{"compound": "IrCoPb2", "space_group": "P4/mmm", "method": "r²SCAN", "ρ [g/cm^3]": 14.54, "mean nearest-neighbor separation [Å]": 2.906, "length of lattice vector a [Å]": 3.367, "lattice parameter c [Å]": 6.703, "mean distance d_avg of the 14 nearest atoms from the Pb site [Å]": 3.105}
{"compound": "Hg2Tl4SeTe", "space_group": "P2/m", "method": "PBEsol", "ρ [g/cm^3]": 9.730, "mean nearest-neighbor separation [Å]": 3.105, "length of lattice vector a [Å]": 6.723, "b-axis length [Å]": 4.720, "lattice parameter c [Å]": 8.347, "β angle of the conventional unit cell [deg]": 113.3}
{"compound": "Na2Zn2AsP", "space_group": "P-4m2", "method": "r²SCAN", "ρ [g/cm^3]": 4.021, "mean nearest-neighbor separation [Å]": 2.655, "length of lattice vector a [Å]": 4.354, "lattice parameter c [Å]": 6.156, "mean distance d_avg of the 10 nearest atoms from the Zn site [Å]": 2.914}
{"compound": "Al3B2Sb5", "space_group": "I-4m2", "method": "HSE06", "ρ [g/cm^3]": 4.843, "mean nearest-neighbor separation [Å]": 2.490, "length of lattice vector a [Å]": 4.059, "lattice parameter c [Å]": 29.60, "mean distance d_avg of the 4 nearest atoms from the Sb site [Å]": 2.517}
{"compound": "Pd2Ni13", "space_group": "P-1", "method": "r²SCAN", "ρ [g/cm^3]": 9.651, "mean nearest-neighbor separation [Å]": 2.444, "length of lattice vector a [Å]": 5.591, "b-axis length [Å]": 5.632, "lattice parameter c [Å]": 6.150, "mean distance d_avg of the 12 nearest atoms from the Ni site [Å]": 2.506}
{"compound": "Cs3MoO3H3", "space_group": "R3", "method": "HSE06", "ρ [g/cm^3]": 4.370, "mean nearest-neighbor separation [Å]": 2.166, "length of lattice vector a [Å]": 6.651, "lattice parameter c [Å]": 16.24, "mean radius of the first coordination shell around the hydrogen site [Å]": 1.847}
{"compound": "IF5", "space_group": "Cmc21", "method": "HSE06+D3", "ρ [g/cm^3]": 3.616, "mean nearest-neighbor separation [Å]": 1.863, "lattice parameter c [Å]": 8.543, "mean distance d_avg of the 5 nearest atoms from the I site [Å]": 1.872, "expt.": "IF5 (C2/c): density 3.75 g/cm³ (273 K)"}
{"compound": "SrSnOSe2", "space_group": "P212121", "method": "r²SCAN", "ρ [g/cm^3]": 4.624, "mean nearest-neighbor separation [Å]": 2.277, "length of lattice vector a [Å]": 4.728, "b-axis length [Å]": 8.624, "lattice parameter c [Å]": 13.40, "mean distance d_avg of the 2 nearest atoms from the Sn site [Å]": 1.997}
{"compound": "In5AlP6", "space_group": "Pm", "method": "HSE06", "ρ [g/cm^3]": 4.408, "mean nearest-neighbor separation [Å]": 2.487, "length of lattice vector a [Å]": 7.134, "b-axis length [Å]": 4.118, "lattice parameter c [Å]": 10.09, "β angle of the conventional unit cell [deg]": 90.03}
{"compound": "CrB-type YGe", "method": "PBEsol", "ρ [g/cm^3]": 6.091, "mean nearest-neighbor separation [Å]": 2.797, "length of lattice vector a [Å]": 4.238, "b-axis length [Å]": 10.62, "lattice parameter c [Å]": 3.915, "mean distance d_avg of the 9 nearest atoms from the Ge site [Å]": 2.930, "expt.": "a = 4.262, b = 10.694, c = 3.941 Å (powder, diffraction, on the paper's own axes)"}
{"compound": "Li3NpO4", "space_group": "Fmmm", "method": "PBEsol", "ρ [g/cm^3]": 6.480, "mean nearest-neighbor separation [Å]": 2.040, "length of lattice vector a [Å]": 6.277, "b-axis length [Å]": 8.235, "lattice parameter c [Å]": 12.76, "mean radius of the first coordination shell around the lithium site [Å]": 2.174}
{"compound": "Sc3CoCd", "space_group": "P63/mmc", "method": "r²SCAN", "ρ [g/cm^3]": 4.849, "mean nearest-neighbor separation [Å]": 2.614, "length of lattice vector a [Å]": 6.869, "lattice parameter c [Å]": 5.132, "mean distance d_avg of the 12 nearest atoms from the Cd site [Å]": 3.300}
{"compound": "C6H2Cl4", "space_group": "P21/c", "method": "rVV10", "ρ [g/cm^3]": 1.927, "mean nearest-neighbor separation [Å]": 1.408, "length of lattice vector a [Å]": 4.765, "b-axis length [Å]": 10.84, "lattice parameter c [Å]": 7.506, "β angle of the conventional unit cell [deg]": 106.3, "expt.": "a = 3.796, b = 10.518 Å (single crystal, 173 K, single-crystal X-ray diffraction, on the paper's own axes)"}
{"compound": "PtCo3", "space_group": "Pm-3m", "system": "-1.6% biaxial strain in the (110) plane", "method": "PBEsol", "ρ [g/cm^3]": 13.46, "mean nearest-neighbor separation [Å]": 2.508, "minimum first-shell distance around Pt [Å]": 2.508, "d_max from Pt to its first coordination shell [Å]": 2.578, "out-of-plane strain ε⊥ for the (110) orientation [%]": 1.158}
{"compound": "ZrGe2", "space_group": "P4/nmm", "method": "r²SCAN", "ρ [g/cm^3]": 6.856, "mean nearest-neighbor separation [Å]": 2.744, "length of lattice vector a [Å]": 3.625, "lattice parameter c [Å]": 8.718, "d_min(Zr–any atom) [Å]": 2.835}
{"compound": "Rb2CrCl2Br2", "space_group": "I4/mmm", "system": "spins alternating (101) planes", "method": "PBEsol", "ρ [g/cm^3]": 3.684, "mean nearest-neighbor separation [Å]": 2.763}
{"compound": "IrMn7", "space_group": "Fm-3m", "system": "-0.5% uniaxial strain along [001]", "method": "PBEsol", "ρ [g/cm^3]": 10.99, "mean nearest-neighbor separation [Å]": 2.486, "minimum first-shell distance around Ir [Å]": 2.486, "d_max from Ir to its first coordination shell [Å]": 2.494, "average Poisson strain [%]": 0.179}
{"compound": "Ge3TeSSe4", "space_group": "P3m1", "method": "r2SCAN+D3(BJ)", "ρ [g/cm^3]": 5.516, "mean nearest-neighbor separation [Å]": 2.558, "length of lattice vector a [Å]": 3.587, "lattice parameter c [Å]": 18.74, "mean distance d_avg of the 6 nearest atoms from the Ge site [Å]": 2.578}
{"compound": "Si2CP4", "space_group": "Aea2", "method": "HSE06", "ρ [g/cm^3]": 2.192, "mean nearest-neighbor separation [Å]": 1.988, "length of lattice vector a [Å]": 6.291, "b-axis length [Å]": 15.76, "lattice parameter c [Å]": 5.873, "mean radius of the first coordination shell around the phosphorus site [Å]": 2.105}
{"compound": "CdB2O3F2", "space_group": "P31m", "method": "r2SCAN+rVV10", "ρ [g/cm^3]": 5.035, "mean nearest-neighbor separation [Å]": 1.563, "length of lattice vector a [Å]": 4.384, "lattice parameter c [Å]": 4.361, "mean distance d_avg of the 3 nearest atoms from the Cd site [Å]": 2.292}
{"compound": "NbGaF3", "space_group": "Pm-3m", "method": "r²SCAN", "ρ [g/cm^3]": 4.795, "mean nearest-neighbor separation [Å]": 2.294, "length of lattice vector a [Å]": 4.237, "mean distance d_avg of the 12 nearest atoms from the Ga site [Å]": 2.996}
{"compound": "Cu2CoSiSe4", "space_group": "Pmn21", "method": "PBEsol", "remark": "not the ground state", "ρ [g/cm^3]": 5.474, "mean nearest-neighbor separation [Å]": 2.332, "length of lattice vector a [Å]": 7.637, "b-axis length [Å]": 6.619, "lattice parameter c [Å]": 6.361, "mean distance d_avg of the 4 nearest atoms from the Co site [Å]": 2.351, "expt.": "density 5.32 g/cm³ (orthorhombic, calculated from X-ray cell)"}
{"compound": "U2CoPtPb", "space_group": "Pmc21", "method": "PBEsol", "ρ [g/cm^3]": 15.77, "mean nearest-neighbor separation [Å]": 2.723, "length of lattice vector a [Å]": 3.362, "b-axis length [Å]": 7.586, "lattice parameter c [Å]": 7.739, "mean distance d_avg of the 14 nearest atoms from the Pb site [Å]": 3.231}
{"compound": "RhCu6Pt", "space_group": "P-6m2", "method": "r²SCAN", "ρ [g/cm^3]": 11.44, "mean nearest-neighbor separation [Å]": 2.564, "length of lattice vector a [Å]": 5.202, "lattice parameter c [Å]": 4.206, "mean distance d_avg of the 12 nearest atoms from the Cu site [Å]": 2.590}
{"compound": "Sn3CuPd2", "space_group": "R-3c", "method": "r²SCAN", "ρ [g/cm^3]": 8.891, "mean nearest-neighbor separation [Å]": 2.664, "length of lattice vector a [Å]": 7.126, "lattice parameter c [Å]": 16.12, "mean distance d_avg of the 8 nearest atoms from the Pd site [Å]": 2.724}
{"compound": "Ni2Ge", "space_group": "P4/nmm", "method": "r²SCAN", "ρ [g/cm^3]": 8.692, "mean nearest-neighbor separation [Å]": 2.318, "length of lattice vector a [Å]": 3.490, "lattice parameter c [Å]": 5.962, "d_min(Ni–any atom) [Å]": 2.298}
{"compound": "NiCo2Ga3", "space_group": "P4/mmm", "method": "PBEsol", "ρ [g/cm^3]": 9.191, "mean nearest-neighbor separation [Å]": 2.468, "length of lattice vector a [Å]": 2.784, "lattice parameter c [Å]": 8.992, "mean distance d_avg of the 12 nearest atoms from the Ni site [Å]": 2.591}
{"compound": "TiNi4", "space_group": "R-3m", "method": "r²SCAN", "ρ [g/cm^3]": 8.153, "mean nearest-neighbor separation [Å]": 2.478, "length of lattice vector a [Å]": 2.543, "lattice parameter c [Å]": 30.83, "mean distance d_avg of the 12 nearest atoms from the Ti site [Å]": 2.579}
{"compound": "Mn2As2O7", "space_group": "C2/m", "system": "spins alternating (001) planes", "method": "r²SCAN", "ρ [g/cm^3]": 4.429, "mean nearest-neighbor separation [Å]": 1.770}
{"compound": "Ta4WTe10", "space_group": "R3m", "method": "r2SCAN+rVV10", "ρ [g/cm^3]": 8.962, "mean nearest-neighbor separation [Å]": 2.779, "length of lattice vector a [Å]": 3.660, "lattice parameter c [Å]": 104.7, "mean distance d_avg of the 6 nearest atoms from the W site [Å]": 2.745}
{"compound": "BaCo2Si2", "space_group": "I4/mmm", "method": "PBEsol", "ρ [g/cm^3]": 5.761, "mean nearest-neighbor separation [Å]": 2.447, "length of lattice vector a [Å]": 3.880, "lattice parameter c [Å]": 11.92, "mean distance d_avg of the 4 nearest atoms from the Si site [Å]": 2.227}
{"compound": "NaCl3", "space_group": "R-3m", "system": "+1% uniaxial strain along [1-100]", "method": "PBEsol", "ρ [g/cm^3]": 1.834, "mean nearest-neighbor separation [Å]": 2.411, "minimum first-shell distance around Cl [Å]": 2.274, "d_max from Cl to its first coordination shell [Å]": 2.274, "average Poisson strain [%]": -0.350}